Computed values

| Compound | Space group | Case | Method | Calculated bandgap [eV] | experiment |
|---|---|---|---|---|---|
| BaMg5Nb5O21P | P1, No. 1 | nonmagnetic calculation | r2SCANh | 4.92 | - |
| F3H2NZn2 | P21, No. 4 | - | HSE06 hybrid DFT | 5.40 | - |
| CdCuGeLiS4 | Pc, No. 7 | - | HSE06 hybrid DFT | 2.50 | - |
| Ba3Ge2Se2 | P2/c, No. 13 | - | HSE06 hybrid DFT | 0.83 | - |
| BeCu2SiTe4 | Pmn21, No. 31 | - | HSE06 hybrid DFT | 0.94 | - |
| CaCdF8Zn2 | I-4, No. 82 | - | HSE06 hybrid DFT | 6.64 | - |
| Nb2O7Sn2 | P-1, No. 2 | - | HSE06 hybrid DFT | 1.25 | Nb2O7Sn2 (pyrochlore, cubic, Fd-3m): band gap = 2.22 eV (powder, UV-vis diffuse reflectance) |
| Lu2MnMo2O12 | Pbcn, No. 60 | - | HSE06 hybrid DFT | 1.89 | - |